formula	space group	system	theory	remark	result	experiment
Mn2Cu4Ga9	P-3m1	-	r²SCAN	-	intermediate-to-maximum principal plasma frequency ratio 1; flat-surface solar absorptance 36 %; visible light transmittance of a film 10 nm thick 15 %; Q_LSP (−ε′/ε″) at 633 nm 0.03; R(633 nm) 60 %; polarization-dependent reflectance difference (633 nm) 4 points	-
BaSrMg3F10	P21/c, No. 14	-	r²SCAN	-	formation energy -3.97 eV per atom	-
B2OS2	Cmc21, No. 36	-	HSE06	-	formation energy -1.01 eV per atom	-
LiTa8Mo4N16	P4/mmm	substrate: MgO(001)	r2SCAN+rVV10	-	lattice mismatch strain with the MgO(001) substrate at the best simple match 1.4 %; strain ε of the best symmetry-retaining coincidence lattice with MgO(001) 1.4 %; in-plane strain for the best simple symmetry-conserving match to (001)-oriented MgO 1.4 %; minimal coincident interface area (MCIA) with MgO(001) at 2% tolerance 35 Å²	-
GaAl5	P63/mmc, No. 194	-	r2SCAN, for the best-conducting or the mean polarisation	-	lowest plasmon energy for the electric field along the most conductive direction or averaged over directions 15.38 eV	-
orthorhombic BiSbSe3	-	-	HSE06	-	calculated direct band gap 1.41 eV	-
Zn2Mo3O8	P63mc, No. 186	-	r²SCAN	-	magnetic moment per atom 0.00 μB/atom	-
Nb2V4O9	Pbcn, No. 60	-	r2SCAN+DMFT at 600 K with no U on the anions, paramagnetic, at long wavelengths	-	long-wavelength refractive index from DMFT 2.37	-
delafossite palladium cobalt oxide	-	-	r²SCAN	-	bulk modulus 229 GPa	bulk modulus = 224 GPa (delafossite, 3rd-order Birch-Murnaghan fit, high-pressure XRD)
defect chalcopyrite mercury gallium sulfide	-	-	DD-r2SCANH with spin-orbit coupling	-	offset of the lowest direct gap above the band gap computed with DD-r²SCANH 0.00 eV	-
Zn2AuAlTe4 (102)	I-42m, No. 121	-	r²SCAN	-	E_surf 0.27 J/m²	-
Rb3CuSiTe4	P212121, No. 19	-	r²SCAN	-	cell volume per atom 36.6 Å³/atom	-
Al6WO12	R-3, No. 148	-	HSE06	-	cell volume per atom 8.8 Å³/atom	-
Ti2Ag5B2	P-3m1	spin-orbit: if heavy	r²SCAN	-	minimum eigenvalue of the electron-phonon resistivity tensor ρe-ph at 300 K 8.02 micro-ohm cm; ratio of the resistivity along the least conductive direction to that along the most conductive 6.08; phonon contribution to the resistivity at 77 K from Ziman's formula with the r2SCAN functional and any spin-orbit coupling (SOC) correction 1.57 micro-ohm cm; r2SCAN phonon-limited temperature coefficient of resistivity α at 300 K with any correction for spin-orbit coupling 0.388 % per K; Drude momentum relaxation time of electrons at 300 K in r2SCAN, with any spin-orbit coupling correction included 23.1 fs; bare plasma frequency from the r2SCAN functional, after any correction for spin-orbit effects 4.36 eV	-
ZnInPS	R3m, No. 160	temperature: 300, mass of: S, mass: 16.0	Boltzmann equation in r2SCAN+rVV10, with S's mass set to 16	-	wave-like tunneling fraction of the lattice thermal conductivity at 300 K from the Boltzmann transport equation in r2SCAN with the mass of one element altered 0.45 %; Γ_4ph/Γ_total of heat-carrying phonons at 300 K (r2SCAN, BTE, mass of one element changed) 16.3 %; Λ50 at 300 K (phonon BTE, r2SCAN, mass of one element changed) 165.9 nm; κph,a (300 K, r2SCAN BTE, modified mass for one atomic species) 17.00 W/m·K; phonon thermal conductivity along the b axis at T = 300 K from r²SCAN Boltzmann transport calculations with the mass of one atomic species modified 17.00 W/m·K; r²SCAN Boltzmann transport lattice thermal conductivity κ_lat along c at 300 K with an artificial mass for one element 17.28 W/m·K	-
SrGa2Si2As2	R-3m, No. 166	-	r2SCAN+rVV10	-	cell volume per atom 22.8 Å³/atom	-
Sc3ZrN4	Pm-3m	-	r²SCAN	-	formation energy -2.17 eV per atom	-
Na2LiTaNb2O6 (0001)	P-6m2, No. 187	-	r²SCAN	may be polar	E_surf 1.09 J/m²	-
ZrCu	Pm-3m, No. 221	-	r²SCAN	-	magnetic moment per atom 0.39 μB/atom	-
gallium monoselenide	C2/m, No. 12	-	r2SCAN+rVV10	-	cell volume per atom 24.7 Å³/atom	GaSe (P63/mmc): volume = 24.24 Å³/atom (diffraction)
NaP3	C2221, No. 20	-	r²SCAN	-	calculated VBM–CBM gap 1.58 eV	-
LiBaYCd3Sb4	P21/m, No. 11	-	HSE06	-	calculated VBM–CBM gap 0.52 eV	-
NbCuGaAl	Pmmm, No. 47	-	r²SCAN	-	calculated VBM–CBM gap 0.00 eV	-
cobaltous sulfide	F-43m, No. 216	-	r²SCAN	-	cell volume per atom 17.7 Å³/atom	CoS (P63/mmc): volume = 12.66 Å³/atom (diffraction)